Computed values

Formula; Space group; Functional; Remark; Result; experiment
BaPtP; P-6m2, No. 187; PBEsol; -; net magnetic moment μ 0.0 μ_B/atom; -
Na4Cr2O8·3H2O; Fdd2, No. 43; r²SCAN; without LO-TO splitting; maximum zone-center phonon frequency (no LO-TO splitting) 3588 1/cm; -
C14 Laves phase Na2Ba; P63/mmc, No. 194; r²SCAN; -; volume per atom 47 Å³/atom; volume = 47.33 Å³/atom (diffraction)
AlSnO(BO3); Pnma, No. 62; HSE06; -; theoretical smallest direct gap 3.52 eV; band gap = 3.69 eV (powder, UV/Vis diffuse reflectance)